Computed values

BeSiAs2 (I-42d), on the lattice of BeSiP2 by hybrid DFT (HSE06) → calculated minimum direct band gap 1.342 eV
anatase TiO2 (I41/amd), +4.5% shear strain between [001] and [100] by r2SCAN+D3(BJ)-ATM → calculated minimum direct band gap 2.878 eV; vs observed: unstrained TiO2 (anatase, I41/amd): smallest direct gap 3.5 eV
As4Se3Te3 (Cm), on the lattice of Sb4Se3Te3 by HSE06+D3 → calculated minimum direct band gap 0.764 eV
In2AlAs2Sb (Cm) by hybrid DFT (HSE06) → calculated minimum direct band gap 0.779 eV
SnGeSi8 (R3m) by hybrid DFT (HSE06) → calculated minimum direct band gap 0.981 eV, hole effective mass (harmonic mean over directions) 0.229 m₀
Cs2YbCl4 (I4/mmm), +0.75% biaxial strain in the (001) plane by DFT-LDA → calculated minimum direct band gap 0.593 eV
ScGa3O6 (P-6m2) by SCAN+rVV10 → calculated minimum direct band gap 2.653 eV
CO2 (Pnma), at 3 GPa by HSE06+D3 → calculated minimum direct band gap 8.689 eV
LaGeN2F (Cmcm), -1.6% uniaxial strain along [100] by PBEsol+D3 → calculated minimum direct band gap 1.245 eV
orthorhombic tridymite (SiO2) (C2221) by PBEsol+D3(BJ) → calculated minimum direct band gap 5.659 eV; vs observed: SiO2 (P42/mnm): optical gap 8.75 eV (single crystal, 290 K, optical absorption threshold)
TeS2 (C2) by HSE06+D3 → calculated minimum direct band gap 2.763 eV
zinc-blende AlAs (F-43m), at 6 GPa by PBE0@PBE → calculated minimum direct band gap 4.080 eV; vs observed: AlAs (zincblende, F-43m) at ambient pressure: smallest direct gap 2.95 eV (300 K)